First-principles data

In experiments on LaAsTe (Pnma), the volume is 28.05 Å³/atom (153 K, diffraction). Calculations on tetragonal LaAsTe [P4/nmm, tetragonal] with PBE yield a volume per atom of 28.6 Å³/atom.
With r2SCAN+rVV10, we obtain for rhombohedral KNaY2Te4 [R-3m, rhombohedral] a volume per atom of 33.0 Å³/atom.
Calculations on hexagonal CsCaBi [P63/mmc, hexagonal] with r²SCAN yield a volume per atom of 48.9 Å³/atom.
With r²SCAN, we obtain for Ca3Cu3Si4 [Cmcm] a volume per atom of 19.0 Å³/atom.
With r²SCAN, we obtain for orthorhombic Ti5Ni11 [Amm2, orthorhombic] a volume per atom of 11.9 Å³/atom.
Calculations on tetragonal TmVTeO6 [P-421m, tetragonal] with r2SCAN+rVV10 yield a volume per atom of 12.8 Å³/atom.
Calculations on PbFCl-type LaSeF [P4/nmm] with PBE yield a volume per atom of 20.9 Å³/atom.
Calculations on rhombohedral Ca2Pd6Cd11 [R-3m, rhombohedral] with r²SCAN yield a volume per atom of 20.2 Å³/atom.